Formula	Space group	System	Functional	Remark	Result	measured
rhombohedral SnCu2Cl6	R3	O substituting for Cl (site 2 of 2), 1 of 24 replaced	rVV10	doubtful: the result may have an error that comes from the set-up or the analysis	calculated maximum bandgap in the neighbourhood of the Fermi energy 0.378 eV	-
powellite (calcium molybdenum oxide)	-	Lu substituting for Mo, 1 of 8 replaced	DFT-HSE06	-	calculated maximum bandgap in the neighbourhood of the Fermi energy 2.374 eV; calculated energy separation between the highest filled and lowest empty states 0.986 eV; net spin magnetic moment per cell 3 Bohr magnetons; largest atomic spin magnetic moment 0.596 Bohr magnetons	undoped CaMoO4 (tetragonal scheelite, I41/a): band gap = 4.5 eV (single crystal, optical absorption)
magnesium metasilicate post-perovskite	-	Sc substituting for Mg, 1 of 6 replaced	DFT-HSE06	-	calculated maximum bandgap in the neighbourhood of the Fermi energy 5.047 eV; calculated energy separation between the highest filled and lowest empty states 1.637 eV; net spin magnetic moment per cell 1 Bohr magnetons; largest atomic spin magnetic moment 0.589 Bohr magnetons	undoped MgSiO3 (enstatite, Pbca): band gap = 8.8 eV (300 K, normal-incidence specular reflectance)
monoclinic ZrPbTl2S4	C2/c	neutral Zr antisite on the Pb site, 32-atom supercell	DD-r²SCANH	doubtful: the moment doesn't fit the electron count, so bands are partly filled on this k-mesh	calculated maximum bandgap in the neighbourhood of the Fermi energy 0.769 eV; calculated energy separation between the highest filled and lowest empty states 0.000 eV; net spin magnetic moment per cell 1.5 Bohr magnetons; largest atomic spin magnetic moment 0.508 Bohr magnetons	-
orthorhombic Mg3V2O8 (magnesium orthovanadate)	Cmce	Na substituting for vanadium, 1 of 4 replaced	DFT-HSE06	doubtful	calculated maximum bandgap in the neighbourhood of the Fermi energy 1.982 eV	undoped Mg3V2O8 (Cmce): optical gap = 3.85 eV (fundamental absorption boundary, optical absorption)
orthorhombic AgGaS2 (AGS)	Pna21	Se substituting for S (site 2 of 2), 1 of 16 replaced	DFT-PBEsol	-	calculated maximum bandgap in the neighbourhood of the Fermi energy 1.036 eV; calculated energy separation between the highest filled and lowest empty states 1.036 eV	AgGaS2 (Pna21): band gap = 2.7 eV (nanostructure, 295 K, optical absorption)
PtSn2Hf2Se10	-	As substituting for Se (site 3 of 10) in a sheet, 5% As doping	HSE12	-	calculated maximum bandgap in the neighbourhood of the Fermi energy 1.082 eV; calculated energy separation between the highest filled and lowest empty states 0.000 eV; largest atomic spin magnetic moment 0.165 Bohr magnetons	-
tetragonal Mg2NaCsSb2	P4mm	Bi substituting for Sb (site 2 of 2), 1 of 8 replaced	HISS	-	calculated maximum bandgap in the neighbourhood of the Fermi energy 1.527 eV; calculated energy separation between the highest filled and lowest empty states 1.527 eV	-
Ga2Al2PAs3	Cm	O substituting for As (site 4 of 4), 1 in 12	DFT-HSE06	doubtful: a hybrid seldom loses a moment, so this one has probably kept a false state from its start	calculated maximum bandgap in the neighbourhood of the Fermi energy 0.679 eV; calculated energy separation between the highest filled and lowest empty states 0.000 eV; net spin magnetic moment per cell 0.000 Bohr magnetons; largest atomic spin magnetic moment 0.000 Bohr magnetons	-
tetragonal Au2BaO2	I41/amd	neutral vacancy on the Ba sublattice, 30-atom supercell	DFT (LDA)	-	calculated maximum bandgap in the neighbourhood of the Fermi energy 1.814 eV; calculated energy separation between the highest filled and lowest empty states 0.000 eV	-
tetragonal Al2CdTe4	P-42m	Ge substituting for Al, 1 of 8 replaced	DFT-PBEsol	doubtful	calculated maximum bandgap in the neighbourhood of the Fermi energy 0.725 eV	-
tetragonal Sr2SnO4 (distrontium stannate)	P42/ncm	Y substituting for Sr, 1 of 8 replaced	DFT-HSE06	-	calculated maximum bandgap in the neighbourhood of the Fermi energy 3.755 eV; calculated energy separation between the highest filled and lowest empty states 0.000 eV	undoped Sr2SnO4 (Cmce): optical gap = 4.6 eV (roughly, at an unstated temperature, by optical absorption)
triclinic InPS3Se	P1	Te substituting for S (site 2 of 3), 1 of 18 replaced	DFT-r2SCAN	-	calculated maximum bandgap in the neighbourhood of the Fermi energy 2.236 eV; calculated energy separation between the highest filled and lowest empty states 2.236 eV	-
tetragonal YGe2TaO8	I-4m2	-	DFT-HSE06	-	calculated maximum bandgap in the neighbourhood of the Fermi energy 5.302 eV; calculated energy separation between the highest filled and lowest empty states 5.302 eV	-
tetragonal AlK2H5	P4/mmm	-	DFT-PBEsol	-	calculated maximum bandgap in the neighbourhood of the Fermi energy 2.135 eV; calculated energy separation between the highest filled and lowest empty states 2.135 eV	-
orthorhombic MgMoO4 (magnesium molybdate)	Cmcm	neutral interstitial O, 36-atom supercell	DSH	-	calculated maximum bandgap in the neighbourhood of the Fermi energy 6.949 eV; calculated energy separation between the highest filled and lowest empty states 6.949 eV	undoped MgMoO4 (C2/m): band gap = 4.97 eV (single crystal, optical absorption edge)